DFT results

According to r²SCAN, elemental rhodium (#225) (in tension along [100], other stresses relaxed) (remark: run without spin, though a magnetic state lies lower at the highest stress) has an energy relative to the unstrained structure at 1% tensile strain of 1.4 meV/atom, an energy relative to the unstrained structure at 2.5% tensile strain of 8.5 meV/atom, an energy relative to the unstrained structure at 5% tensile strain of 32.9 meV/atom, an energy relative to the unstrained structure at 7.5% tensile strain of 71.0 meV/atom and an energy relative to the unstrained structure at 10% tensile strain of 120.5 meV/atom.
At the optB88-vdW//PBE0-D3(BJ) level, the gas-phase reaction TiCpCl3 → TiCl3 + Cp (remark: not checked against measurements) shows a Δ_rH(298 K) of 324.7 kJ/mol.
According to HSE06 on r2SCAN geometries, an O atom (bonded to 3 In and 1 Zn; 3.32 Å from the defect) at an O vacancy (charge +2; the missing O was bonded to 3 In; nearest metals In at 2.1 Å, In at 2.4 Å, In at 2.5 Å, Ga at 3.1 Å and Zn at 3.5 Å) in a-In–Ga–Zn–O with cation ratio In:Ga:Zn = 5:1:3 (remark: such values missed their lab check; a learned potential made the glass; the sign means little, as η is near 1) has a ¹⁷O QCC (C_Q) of -1.40 MHz.
At the optB88-vdW//r2SCAN+rVV10 level, the reaction MoF6 → MoF5* + F* (opening one of the surface's Si-N bonds) on β-Si3N4(0001) with 6.0 × 10¹⁴ cm⁻² OH and 6.0 × 10¹⁴ cm⁻² NH (1.50 nm² cell) (remark: r2SCAN+rVV10 missed its lab check on barriers; a lower path may exist; includes a surface proton's move; other bonds change too; the slab has a lower form) shows an activation barrier relative to the adsorbed state of 2.82 eV.
At the PBEsol (partly with r2SCAN force constants) + T-matrix and Boltzmann transport level, interstitial H in 3C-SiC (F-43m) (charge -1, no free-carrier scattering, 1e20 defects/cm³) (remark: the same calculation in r2SCAN missed its lab check on dopants that give free carriers; the defect's scattering is probably a little low; may not be converged in the phonon mesh) shows a lattice thermal conductivity (LTC) at T = 200 K of 530 W/mK, a lattice thermal conductivity (LTC) at T = 400 K of 234 W/mK and a lattice thermal conductivity (LTC) at T = 600 K of 153 W/mK.
At the RPBE//rev-vdW-DF2 level, C2H5* → C2H4* + H* on Al/Rh-terminated RhAl(110) (remark: not checked against measurements) shows a ΔE of reaction with adsorbates at infinite separation of -0.33 eV.
According to r²SCAN, 6.25 cat.% Al + 6.25 cat.% Sc co-doped tetragonal ZrO2 (P42/nmc) with compensating O vacancies on 3.12% of O sites (stress-free, one quasi-random Zr28Al2Sc2O62 cell) (remark: not checked against measurements; the tetragonal cell is distorted, and is tetragonal only on average) has a theoretical band gap E_g (counting any defect levels) of 4.34 eV.
At the rev-vdW-DF2 level, the surface step CH3NH2(ads) → CH3(ads) + NH2(ads) on CsCl-structured RuSi(110) with mixed Ru/Si termination shows a transition-state C–N bond length for the bond being broken of 2.31 angstrom, a ν‡ (magnitude of the imaginary frequency, fixed slab) of 500 cm-1, a net Bader charge of the adsorbate at the transition state of -0.29 e and a zero-point energy correction to the forward activation energy of -0.22 eV.
According to HSE06 on r2SCAN geometries, a Ga atom (neighbours O at 1.83, 1.83 and 1.89 Å; nearest metal Ga at 3.03 Å; 1.91 Å from the defect) with the most spin in its sphere at an O vacancy (charge +1; the missing O was bonded to 3 Ga; nearest metals Ga at 1.8 Å, Ga at 1.9 Å, Ga at 2.5 Å, Zn at 3.1 Å and Ga at 3.4 Å) in amorphous Ga-Zn oxide (Ga:Zn = 5:1) (remark: a learned potential made the glass; this form is never the stable one in HSE06) has a spin-up minus spin-down s-electron count in the atomic PAW sphere of 0.103 electrons, an on-site p spin magnetisation within the PAW radius of 0.107 electrons and a net spin of d character in the atom's projector augmented-wave sphere of 0.009 electrons.
At the r²SCAN level, CaGa (#63) (axes a < c < b) (remark: the lattice has imaginary phonons at 295 K in one or more functionals) shows an a-axis lattice constant of 4.125 angstrom, a b-axis length of 11.459 angstrom and a lattice parameter c of 4.361 angstrom. When CaGa (Cmcm) is measured, a = 4.193, b = 11.447, c = 4.385 Å (diffraction, on the paper's own axes).
At the r²SCAN level, an O atom (bonded to 1 In and 3 Zn; 3.47 Å from the defect) at an O vacancy (charge 0; the missing O was bonded to 2 In and 2 Zn; nearest metals Zn at 1.6 Å, In at 2.0 Å, Zn at 2.2 Å, In at 2.6 Å and Zn at 2.7 Å) in In-Zn-O in the amorphous phase (In:Zn at. ratio 1:3) (remark: not checked against measurements; a learned potential made the glass; it may ionize in a larger cell; with the core hole its sign may differ) shows an O 1s binding energy shift without final-state effects, relative to the O average in the defect-free film of 0.03 eV and an initial-state O 1s core-level binding energy shift relative to the same atom in the defect-free structure of -0.09 eV.
At the r2SCAN on HSE06 geometries level, a substitutional La impurity at the Hf site (LaHf) in ordered Hf0.5Zr0.5O2 (#7) (polar orthorhombic phase, Hf and Zr in alternate (001) planes, charge +2, spin 3/2, about C1 symmetry, nucleus: Zr with 7 O at 2.03 to 2.28 Å, 7.65 Å from the atom with the most spin) (remark: a lower, rearranged state exists; the defect's images may have set the spin's place; the isotropic part is numerically unsure by about 3 MHz; the isotropic part lacks core polarization; in a test radical the isotropic part was over 25% off the all-electron value) shows an isotropic ⁹¹Zr HFCC of -4.00 MHz.
At the ωB97X-D3(BJ) level, gaseous AlCpMe2 (name: (cyclopentadienyl)dimethylaluminium) shows a zero-point energy of 4.245 eV.
According to B2GP-PLYP-D3(BJ)//ωB97X-D3(BJ), the gas-phase dissociative ionization e⁻ + TiCpCl2 → TiCpCl⁺ + Cl + 2 e⁻ (remark: not checked against measurements) has a thermodynamic threshold (T = 0 K) of 11.21 eV.
At the binary-encounter-Bethe (BEB) theory on Hartree-Fock orbitals with an ωB97M-V threshold level, gaseous LuF3 (name: lutetium trifluoride) (remark: not checked against measurements; its ionization threshold is unsure; Hartree-Fock's electronic state may differ from DFT's) shows a total cross section for ionization by electron impact at 15 eV of 0.0914 Å², a total cross section for ionization by electron impact at 20 eV of 0.958 Å², a total cross section for ionization by electron impact at 30 eV of 2.81 Å², a total cross section for ionization by electron impact at 50 eV of 4.91 Å², a total cross section for ionization by electron impact at 70 eV of 5.94 Å² and a total cross section for ionization by electron impact at 100 eV of 6.52 Å².
At the transition-state theory on HSE06-D3(BJ)//r2SCAN+rVV10 (no better than guessing on published processes) level, the initial uptake of Si2Cl6 after the inhibitor (dimethylamino)trimethylsilane (100 Pa; a layer with a one-molecule gap in each cell wherever it stays, which leaves SiOCH with none) on Si(100)-(2×1), with one H on each dimer atom versus methylated amorphous SiO2 (a model of SiOCH), with 2.8 Si-CH3 and 1.4 OH per nm² (precursor at 10 Pa) (remark: r2SCAN+rVV10 missed its lab check on sticking probabilities; first steps on ideal surfaces, not a film's selectivity; one patch of a glass that a learned potential made; the limits are for a further step that takes 1 s or no time; the slab may have a lower form; this approach missed its lab check on selectivity) shows a lower-bound log10 uptake selectivity (rate on H-terminated Si over rate on SiOCH) at 250 °C of -8.2, a lower-bound log10 uptake selectivity (rate on H-terminated Si over rate on SiOCH) at 400 °C of -6.1, a lower-bound log10 uptake selectivity (rate on H-terminated Si over rate on SiOCH) at 550 °C of -4.7, a log₁₀ of the H-terminated Si to SiOCH uptake-rate ratio at 250 °C (upper limit) of -5.1, a log₁₀ of the H-terminated Si to SiOCH uptake-rate ratio at 400 °C (upper limit) of -3.7 and a log₁₀ of the H-terminated Si to SiOCH uptake-rate ratio at 550 °C (upper limit) of -2.7.
According to r2SCAN on HSE06 geometries, W on Ti's site in rutile TiO2 (P42/mnm) (charge +1, spin 1/2, about D2h symmetry, nucleus: O with 3 Ti at 1.94 to 1.97 Å, 4.62 Å from the atom with the most spin, mean of 4 alike) (remark: the sign means little, as η is near 1) has a ¹⁷O quadrupole coupling constant of 1.28 MHz.
At the ωB97M-V//PBE0-D3(BJ) in PySCF level, the gas-phase reaction Ti(OMe)4 + H2O → Ti(OH)(OMe)3 + MeOH (remark: not checked against measurements; the saddle lies below the separated products; the barrier from the reactants' complex may be much higher) shows a one-step barrier height in enthalpy at 298 K with respect to the free reactants of 7.2 kJ/mol.
At the BEEF-vdW on rescaled rev-vdW-DF2 geometries level, Cu in place of one Si atom 0.6 Å below the Si-terminated hexagonal MoSi2(10-11) surface (remark: the same calculation in rev-vdW-DF2 missed its lab check on pure metals) shows a substitution energy E_sub (Cu on the Si site, elemental solid reference states) of 0.81 eV and a segregation energy relative to the equivalent site 4.5 Å below the surface (negative if this site is favored) of -0.37 eV.
At the PW6B95-D3(BJ)//ωB97X-D3(BJ) level, the exit-channel complex of the gas-phase WOF4 + Si2H6 → WH(O)F3 + SiH3SiH2F ligand exchange (singlet) (remark: not checked against measurements) shows an enthalpy change from the free reactants at 298 K of -21.6 kJ/mol.
At the scalar-relativistic Hartree-Fock level, an isolated pair of neutral Li and Ca atoms (lowest electronic state found, relative to the separate atoms) (remark: not checked against measurements) shows an E_int at R = 2.2 Å of 1.561 eV, an E_int at R = 2.4 Å of 1.045 eV, an E_int at R = 2.6 Å of 0.660 eV, an E_int at R = 2.8 Å of 0.294 eV and an E_int at R = 3 Å of 0.072 eV.
According to optB88-vdW//rev-vdW-DF2, CH3CH* → CH3C* + H* on Cu(111) (remark: not checked against measurements) has a ΔE of reaction with adsorbates at infinite separation of 0.21 eV.
At the HSE06 on r2SCAN+rVV10 geometries level, a vacancy of O at the 180° domain wall on (010) in polar orthorhombic (Pca21) HfO2 (with the tetragonal pattern reversed and the polar layers in register, which is locally Pbca, charge 0, defect at (0.25, 0.75, 0.25) of the non-polar parent's cell, 3-fold O site, one defect per 53 Å² of wall) (remark: not checked against measurements) shows a defect–domain-wall binding energy (positive = attractive) of 0.011 eV and a magnitude of ΔE between the domains on either side of the wall of 0.000 eV.
According to r²SCAN, B19 WIr (remark: not checked against measurements) has a combined area of the spin-up and spin-down Fermi surfaces of 40.5 Å⁻², a Fermi velocity averaged over the Fermi surface of 6.89 ×10⁵ m/s and a N(E_F) of 0.596 states/(eV atom).
At the CCSD(T)//PBE0-D3(BJ) level, the gas-phase reaction W(vtms)(CO)5 → W(vtms)(CO)4 + CO (vtms: vinyltrimethylsilane) shows a reaction enthalpy for bond cleavage at 298 K of 125.2 kJ/mol.
According to r²SCAN, N on O's site in amorphous In-Ga-Zn oxide (In:Ga:Zn = 2:3:1) (at an O site originally bonded to Ga at 1.84 Å, Ga at 1.85 Å, In at 2.16 Å) (remark: a learned potential made the glass; not checked against measurements, and a related check on crystals missed; one site in one model) has an E(-/+) - E_VBM of 0.39 eV.
According to PBE0-D3(BJ)//ωB97X-D3(BJ), ion-pair production in the gas phase (e + GeF2Cl2 → GeF2Cl⁺ + Cl⁻ + e) (remark: not checked against measurements) has a thermodynamic threshold (T = 0 K) of 9.79 eV.
At the LDA on r2SCAN+rVV10 geometries level, a short-circuited CoSi2(001)/Hf0.5Zr0.5O2(001)/CoSi2(001) capacitor with a ferroelectric Pca2_1 film and Si-terminated electrodes (8 cation planes thick, ordered alloy, fluorite-type CoSi2 strained to fit the film, abrupt single-domain model, polarization counted from cubic fluorite, with 1 O removed for each outermost cation at its top interface, polarized away from the top interface) (remark: not checked against measurements; the electrode is strained by up to 5.1%; includes any change in the interface's reconstruction) shows an uncorrected ΔE_red (stoichiometric → reduced interface, vs. O2 at 0 K) of 4.18 eV per O removed.
At the r²SCAN level, an N dangling bond (backed by two Si) with added H near the interface of SiO2 on Si3N4 (model 2) (1.2 Å into the amorphous Si3N4 from interface 2) (remark: one site in one model; a lower structure may be missing; not checked against measurements) shows a passivation reaction energy referenced to H2 molecules, with the Fermi level at mid-gap of amorphous Si3N4 (negative = exothermic) of -1.85 eV.
At the r²SCAN level, one N atom replacing one O atom in amorphous In-Ga-Zn oxide (In:Ga:Zn atomic ratio 2:2:1) (charge -1, as a nitride ion, with N bonded to Ga at 1.94 Å, In at 2.12 Å, In at 2.13 Å, In at 2.30 Å) (remark: a learned potential made the glass) shows a highest local vibrational mode frequency of the defect (harmonic, frozen host) of 624 cm-1 and an AIM charge q(N) of that atom of -1.53 e.
At the r²SCAN level, a substitutional Zn impurity at the Si site (ZnSi) in zinc-blende Si0.5Ge0.5 (an ordered alloy, in its lowest form at each charge) (remark: not checked against measurements) shows a relaxation volume (charge state -1, electron reservoir at the VBM) of 2.5 Å3, an Ω_rel for q = -1 with E_F at the conduction-band minimum of 5.3 Å3, a biaxial strain coefficient of the formation energy ((001) plane, tensile strain positive) in charge state -1, Fermi energy at the valence-band maximum of -17 meV/%, a dE_f/dε for uniaxial stress ∥ [110] (ε > 0 in tension, q = -1, E_F = E_VBM, min. over orientations) of -34 meV/% and a strain coefficient of the formation energy (tension positive) for uniaxial loading along [110] with free lateral relaxation, most positive over orientations, charge -1, Fermi level at E_V of 17 meV/%.
At the ωB97M-V/SMD//B3LYP-D4 level, the cleavage of the Y–O bond by HCl in water for the YF2(H2O)-OY(OH)2(H2O) cluster model of Y2O3 (3 further explicit waters, etchant at 1 mol/L, its parts already together, a path on which the metal first binds the new group) (remark: this method missed its lab check; in ωB97M-V/SMD it lies below a neighboring minimum, so is no barrier from that side; includes the metal's uptake of water; the metal may hold too few waters; forms with a further bridge, which can be much lower, were left out) shows a G(TS2) − G(separated reactants) for the Y–O bond-breaking step at 25 °C of -112.3 kJ/mol.